First-principles data

Q: What does PET-OMAD-S (machine-learned potential) give for ordered NiGe0.5Si0.5 [#11] (+1% (001) biaxial strain)?
A: The mean atomic volume is 12.6 Å3/atom.

Q: What does DFT-HSE06 give for hexagonal dipalladium silicide (-1.5% axial strain in the [11-20] direction)?
A: The mean atomic volume is 14.0 Å3/atom.
In experiments on unstrained Pd2Si (P-62m), the volume is 13.94 Å³/atom (diffraction).

Task: estimate the revM11 result for BeCd3Se2Te2 [#25] (in the unit cell of BeHg3Se2Te2).
Answer: lowest photon energy hν with α ≥ 10 μm⁻¹ 6.285 eV, reflectance at 589 nm 12.01 %, real refractive index (589 nm) 2.061, absorption index k at 589 nm 0.000, real refractive index (193 nm) 2.651 and absorption index k at 193 nm 0.166

Q: What does DFT-PBEsol give for Fe6Si [#166] (external pressure of 2.5 GPa)?
A: The volume change is -1.077 %.